Simulation summary

rVV10 run on 2H-WSe2 in P63/mmc finished: theoretical largest gap near E_F = 0.926 eV, theoretical energy gap between occupied and unoccupied states = 0.926 eV; vs experimental value: band gap 1.2 eV (2H, bulk, indirect)
revTPSS run on NaOH (caustic soda), P on the O site (P(O)) in a sheet, 25% P doping finished: theoretical largest gap near E_F = 1.717 eV, theoretical energy gap between occupied and unoccupied states = 0.000 eV
r2SCAN run on CoSbS (cobalt sulfoantimonide) in P213, No. 198 finished: theoretical largest gap near E_F = 0.820 eV, theoretical energy gap between occupied and unoccupied states = 0.820 eV; vs experimental value: CoSbS (Pbca): band gap 0.62 eV (single crystal, 10 K, absorption edge in optical conductivity)
HSE06@PBE run on InGa2Al3N6 in P3m1, neutral Ga-on-Al antisite (site 3 of 3), 36-atom cell finished: theoretical largest gap near E_F = 2.390 eV, theoretical energy gap between occupied and unoccupied states = 2.390 eV
HSE06@PBE run on PbAl2SnO6 in R3, No. 146 (remark: doubtful) finished: theoretical largest gap near E_F = 2.363 eV
AM05 run on GeSi9 in Cm finished: theoretical largest gap near E_F = 0.460 eV, theoretical energy gap between occupied and unoccupied states = 0.460 eV
r2SCAN run on monoclinic InGaO3 in C2/m, Sn substituting for Ga, 1 in 6 finished: theoretical largest gap near E_F = 1.605 eV, theoretical energy gap between occupied and unoccupied states = 0.000 eV; vs experimental value: undoped InGaO3 (β-Ga2O3 type, C2/m): band gap 3.3 eV (approximate)
HSE06 run on ScAl3N4 in Pmm2, No. 25 finished: theoretical largest gap near E_F = 3.909 eV, theoretical energy gap between occupied and unoccupied states = 3.909 eV
HSE06+D3(BJ) run on Ga3AlS6 in R3, No. 146, Pb on the Ga site (Pb(Ga)) (site 2 of 3), on 1 of 9 sublattice sites (remark: doubtful) finished: theoretical largest gap near E_F = 0.377 eV, net spin magnetic moment per cell = 0.977 μB
PBE run on LiBiF6 (lithium hexafluorobismuthate) in R-3, No. 148, neutral missing Li atom (V(Li)), 32-atom simulation cell finished: theoretical largest gap near E_F = 2.638 eV, theoretical energy gap between occupied and unoccupied states = 0.000 eV
B3LYP run on Cd6S3SeTe2 in P3m1, No. 156, Zn on the Cd site (Zn(Cd)) (site 3 of 6), on 1 of 18 sublattice sites finished: theoretical largest gap near E_F = 0.966 eV, theoretical energy gap between occupied and unoccupied states = 0.966 eV
PBE+D3 run on CaCH2O3Cl in C2/m, neutral Li interstitial, 32-atom cell finished: theoretical largest gap near E_F = 3.130 eV, theoretical energy gap between occupied and unoccupied states = 0.172 eV
PBEsol run on YSc2Al3N6 in C2/m, No. 12, neutral antisite Y on the Sc sublattice (Y(Sc)), 36-atom simulation cell finished: theoretical largest gap near E_F = 0.902 eV, theoretical energy gap between occupied and unoccupied states = 0.902 eV
LDA run on SiGe in P1, No. 1, As on the Ge site (As(Ge)) (site 4 of 4), on 1 of 16 sublattice sites finished: theoretical largest gap near E_F = 0.299 eV, theoretical energy gap between occupied and unoccupied states = 0.000 eV; vs experimental value: Si0.5Ge0.5 (alloy, amorphous): optical gap 1.43 eV (film, hydrogenated a-Si,Ge:H, about 50 at.% Ge, magnetron sputtered, Tauc plot)
HSE06 run on LuScTa2O8 in P2, No. 3 finished: theoretical largest gap near E_F = 5.774 eV, theoretical energy gap between occupied and unoccupied states = 5.774 eV
PBEsol run on α-germanium(II) telluride in R3m, No. 160, Se on the Te site (Se(Te)), on 1 of 16 sublattice sites finished: theoretical largest gap near E_F = 0.362 eV, theoretical energy gap between occupied and unoccupied states = 0.362 eV; vs experimental value: undoped GeTe (R3m): optical gap 0.5 eV